Simulation summary

Cu2O in Pn-3m (+2.4% biaxial strain in the (111) plane, other dimensions held) was studied in PBE (remark: without LO-TO splitting), where its highest zone-center phonon equals 562 cm⁻¹. In experiments on unstrained Cu2O (cuprite, Pn-3m), the highest zone-centre phonon is 605 cm⁻¹ (single crystal, infrared reflectance with Kramers-Kronig transformation). As5 Ga7 Sb2 in R3m was studied in SevenNet-l3i5 (machine-learned potential), where its shear modulus (Hill average) equals 26.07 GPa, its Young's modulus (Hill average) equals 67.33 GPa, its elastic constant C11 equals 93.16 GPa, its elastic constant C12 equals 37.90 GPa, its elastic constant C13 equals 32.30 GPa and its elastic constant C33 equals 93.18 GPa. Fe2 Mn1 Ni6 Pt3 in Pmm2 (under biaxial strain of +3.6% in the (100) plane) was studied in PBEsol, where its density of states within about 0.4 eV of the Fermi level equals 0.815 states/eV per atom, its spin polarisation near the Fermi level equals -37.16 %, its largest spin moment on one atom equals 3.432 μB, its energy relative to the unstrained cell equals 23.46 meV/atom and its mean in-plane stress, positive in tension equals 8.200 GPa. nickel monoboride in P6_3/mmc (under biaxial strain of +2% in the (0001) plane) was studied in PBEsol, where its lowest optical phonon at the zone centre (negative if imaginary) equals 197.8 cm⁻¹. Ca1 O4 Sr1 in I422 (fixed BaSrO4 cell) was studied in GW (G0W0@PBE), where its calculated smallest direct gap equals 4.874 eV. Within r2SCAN, Mo1 N2 W1 in P6_3/mmc (under biaxial strain of -1.5% in the (0001) plane) (remark: doubtful) is found to have an energy relative to the unstrained cell of 11.93 meV/atom. Au3 Pd1 Sn4 in P2/m (uniaxial ε_[100] = +2%, ε_⊥ = 0) was studied in PET-OMat-S (machine-learned potential), where its energy relative to the unstrained cell equals 3.296 meV/atom and its uniaxial stress, positive in tension equals 2.198 GPa. Within HSE06@PBE, Br3 Cl3 Cs3 K1 Rb2 in Cmm2 ((010)-plane biaxial strain: +3.6%, cell clamped out of plane) is found to have a calculated band gap of 5.09 eV. Within PBE+D3, Ca1 Ge1 Mg1 in F-43m is found to have a lowest optical phonon at the zone centre (negative if imaginary) of 202.1 cm⁻¹. Au1 Hf2 in I4/mmm was studied in r2SCAN, where its density of states within about 0.2 eV of the Fermi level equals 0.314 states/eV per atom and its mean Fermi velocity equals 5.492 10⁵ m/s. Within WC, Ge2 O6 Ti1 Zr1 in I4mm is found to have an electron effective mass of 0.43 electron masses. Cu2 Ni1 Zn1 in P4/mmm was studied in PBEsol, where its density of states within about 0.2 eV of the Fermi level equals 0.280 states/eV per atom.